Simulation summary

Pb₂HfZrO₆ [Cm, no. 8] by HSE06 → computed VBM–CBM gap 3.7 eV
La₂Pd₄Cu₃ [Cmce, no. 64] by r2SCAN → computed VBM–CBM gap 0.0 eV
Mg₃TaRh₄ [Pmmm, no. 47] by r2SCAN → computed VBM–CBM gap 0.0 eV
Gd₄Te₇ [P4̄2m, no. 111] by HSE06 → computed VBM–CBM gap 0.0 eV
LiScSiO₄ [Pnma, no. 62] by HSE06 → computed VBM–CBM gap 6.7 eV
La₄O₄Se₃ [Amm2, no. 38] by HSE06 → computed VBM–CBM gap 2.2 eV; vs observed: optical gap 1.9 eV (roughly, at an unstated temperature, by diffuse reflectance)
Mg₃Al₂S₆ [R3, no. 146] by HSE06 → computed VBM–CBM gap 4.1 eV
orthorhombic CaHfO₃ by HSE06 → computed VBM–CBM gap 6.2 eV
CoPd₂F₉ [P3̄, no. 147] by r2SCAN → computed VBM–CBM gap 0.6 eV
Sc₂AsSe [C2/m, no. 12] by r2SCAN → computed VBM–CBM gap 0.0 eV
MgSeO₃ [R3̄, no. 148] by HSE06 → computed VBM–CBM gap 5.6 eV
SiS2 [P21/c] by HSE06 → computed VBM–CBM gap 4.1 eV
huntite-type DyAl₃(BO₃)₄ by HSE06 (remark: 4f levels left out) → computed VBM–CBM gap 7.5 eV
NiVTe₂ [Pmna, no. 53] by r2SCAN+rVV10 → computed VBM–CBM gap 0.0 eV
Y₃Si₅ON₉ [Pbcm, no. 57] by HSE06 → computed VBM–CBM gap 3.8 eV; vs observed: band gap 4.0 eV (powder)
Nd₃AlO₆ [Cmc2₁, no. 36] by HSE06 (remark: 4f levels left out) → computed VBM–CBM gap 5.7 eV
Sc₃SiSe₂ [P3̄m1, no. 164] by r2SCAN+rVV10 → computed VBM–CBM gap 0.0 eV
Sb(TeO3)Cl [Pnma] by r2SCAN+rVV10 → computed VBM–CBM gap 3.7 eV
Ba₄P₂O [Cmce, no. 64] by r2SCAN+rVV10 → computed VBM–CBM gap 1.2 eV
InGeSe [R-3m] by r2SCAN+rVV10 → computed VBM–CBM gap 0.4 eV
beta-Ga₂O₃ [C2/m, no. 12] by DD-RSH-CAM with spin-orbit coupling → computed VBM–CBM gap 5.7 eV; vs observed: band gap 4.9 eV (direct)
Cu₂ZnSiSe₂S₂ [C2, no. 5] by r2SCAN → computed VBM–CBM gap 1.6 eV
defect chalcopyrite ZnIn₂Te₄ by DD-r2SCANH with spin-orbit coupling → computed VBM–CBM gap 1.6 eV; vs observed: band gap 1.4 eV (roughly, a direct gap, at an unstated temperature, by optical absorption)
TlCuThSe₃ [Cmcm, no. 63] by HSE06 → computed VBM–CBM gap 2.4 eV
Sr₂Ca₂Bi₂O [I4/mmm, no. 139] by G0W0 with spin-orbit coupling → computed VBM–CBM gap 1.3 eV
chalcopyrite CuBS₂ by HSE06 → computed VBM–CBM gap 2.8 eV; vs observed: band gap 3.61 eV (powder, UV-Vis diffuse reflectance)
Ga4Se3S [P63mc] by TASK → computed VBM–CBM gap 2.2 eV
Al₂SnO₄F₂ [Pnma, no. 62] by HSE06 → computed VBM–CBM gap 5.0 eV
Lu₄Zr₃O₁₂ [P1̄, no. 2] by HSE06 → computed VBM–CBM gap 5.8 eV
Ba₇Bi₃O₂ [I4/mmm, no. 139] by rev-vdW-DF2 → computed VBM–CBM gap 0.0 eV
alpha-Zn2V2O7 [C2/c] by HSE06 → computed VBM–CBM gap 4.0 eV
RaTi₆O₁₃ [P1̄, no. 2] by r2SCANh → computed VBM–CBM gap 4.0 eV